formula, space group, system, method, remark, result, experiment
NbLaSr₂O₆, R3̄, -, PBEsol, without LO-TO splitting, ω_max(Γ) 746 cm-1, -
RuAl2, Fddd, -, PBEsol, -, volume 14 Å³/atom, -
Al₃V₂, C2/m, [001] axis strained uniaxially by +2%, PBEsol, -, calculated electronic band gap 0.0 eV, -
SnGe, P3̄m1, +1.6% biaxial (0001) strain at constant perpendicular cell length, LDA (VWN), -, DOS near EF (about ±0.2 eV) 0.237 states/eV per atom; average Fermi velocity 3.953 10⁵ m/s, -
GaTl₂La₃, P3̄m1, -, r2SCAN, -, volume 30 Å³/atom, -
Ag₂SrS₂, I4₁/amd, -, WC, -, hole effective mass (harmonic mean over directions) 0.468 m₀, -
Ga₂InP₃, P3m1, biaxially strained by -0.8% in the (0001) plane, PBEsol, -, strain energy per atom 1.705 meV/atom; mean in-plane normal stress in the tension-positive convention -1.372 GPa, -
zirconium dialuminide, P6/mmm, [11̄00] axis strained uniaxially by -3%, PET-MAD-S 1.6 (machine-learned potential), -, strain energy per atom 8.576 meV/atom; uniaxial stress (tension positive) -5.339 GPa, -
GaBiO₂S, P4mm, -, DD-RSH-CAM, -, calculated electronic band gap 2.8 eV, -
GaIrLaN, P4/nmm, -, PBEsol, -, DOS near EF (about ±0.2 eV) 0.376 states/eV per atom, -
Ga₃In₃Sc₂N₈, P3m1, -, BLYP, -, hole effective mass (harmonic mean over directions) 0.439 m₀, -
Ni2MgSb, Fm-3m, -, HSE06, -, DOS near EF (about ±0.2 eV) 0.292 states/eV per atom; average Fermi velocity 8.921 10⁵ m/s, -
CsRbLi2Cl4, Amm2, -, MS1, -, formation energy -2.0 eV per atom, -
SnNb4Ge5, R3m, -, PET-MAD-S 1.6 (machine-learned potential), -, lowest zone-center optical phonon frequency (negative if imaginary) -29.54 cm-1, -
Ag₃Te₂, P4mm, -, MS1, -, formation energy -0.1 eV per atom, -
Pt₂HfLaGe₂, P3̄m1, -, SevenNet-l3i5 (machine-learned potential), -, formation energy -1.0 eV per atom, -
GaY₄PS₂, P2/m, -, r²SCAN-L, -, formation energy -1.7 eV per atom, -
GaBNP, Pmc21, -, PBEsol, -, formation energy -0.4 eV per atom, -
Zn4S2SeTe, P-4m2, -, PBEsol, -, bulk modulus B0 66 GPa, -
B1 indium mononitride, -, [110] axis strained uniaxially by +3%, HSE06, -, calculated electronic band gap 0.8 eV, "unstrained InN (wurtzite, P63mc): band gap = 0.67 eV (300 K)"
AgNCO, P2₁/m, -, r²SCAN+D3(BJ), -, volume 14 Å³/atom, volume = 14.89 Å³/atom (diffraction)
Be2Zn2SeS3, Cm, -, PBEsol, -, ε(0) 8, -
ZnSe, P63/mmc, -, r2SCAN, -, volume 19 Å³/atom, ZnSe (F-43m): volume = 22.76 Å³/atom (diffraction)
AlGa₃P₃Sb, Cm, -, HSE06, -, lowest zone-center optical phonon frequency (negative if imaginary) 63.77 cm-1, -
Zr₃Mg, I4/mmm, biaxially strained by -0.75% in the (001) plane, HSE06, "doubtful: the average over energy may be far from the value at the Fermi level itself, and can even change the other way", DOS near EF (about ±0.2 eV) 0.586 states/eV per atom, -
InPtTi₆, Pm3̄, -, PBEsol, -, calculated electronic band gap 0.0 eV, -
kesterite-type ZnCu₂GeTe₄, -, biaxially strained by -1.5% in the (001) plane, MACE-MPA-0 (machine-learned potential), -, strain energy per atom 1.983 meV/atom; mean in-plane normal stress in the tension-positive convention -0.748 GPa, -
Cu₂MgSr, R3̄m, -, PBEsol, -, calculated electronic band gap 0.0 eV, -
Pd₆YSi, P4/mmm, -, HSE06, -, DOS near EF (about ±0.2 eV) 0.200 states/eV per atom, -
Ga₄Zr₃HfSb₄, I4mm, -, PET-OMAD-S (machine-learned potential), -, volume 21 Å³/atom, -
GaAl4N2P3, I-4m2, +0.8% biaxial strain in the (001) plane, PBEsol, -, volume 16 Å³/atom, -
Au₄Rb₄Se₂TeS, Imm2, -, PBEsol, without LO-TO splitting, ω_max(Γ) 330 cm-1, -